Simulation summary

compound; space group; system; method; remark; result; observed
Al3PAsSb; P3m1; -; PBE+D3; doubtful; conduction-band effective mass 0.33 m_0; -
CaSrZr2O6; P4/mmm; -; PBE; -; calculated minimum vertical band gap 3.648 eV; -
ZrSn2N4; R3m; -; PBEsol; -; B_0 186 GPa; -
LiBaP; P-62m; +0.8% biaxial strain in the (0001) plane; PBEsol; -; lowest optical phonon frequency at Γ (imaginary shown as negative) 70.73 1/cm; -
Li2TaOsSe6; R3; -; MACE-MPA-0 (machine-learned potential); -; cell volume per atom 20.6 Å^3/atom; -
C54 titanium disilicide; -; +1.2% biaxial strain in the (001) plane; PBE; -; cell volume per atom 14.5 Å^3/atom; unstrained TiSi2 (Fddd): volume = 14.14 Å³/atom (diffraction)
Co3V2Si4; P-3m1; -; PBEsol; -; formation energy from the elements -0.39 eV per atom; -
HfW2MoN4; P3m1; +3% shear strain between [1-100] and [11-20]; PBE; -; "DOS within ~0.2 eV of E_F 0.360 states/eV per atom; elastic strain energy 5.223 meV/atom; stress in shear 5.260 GPa"; -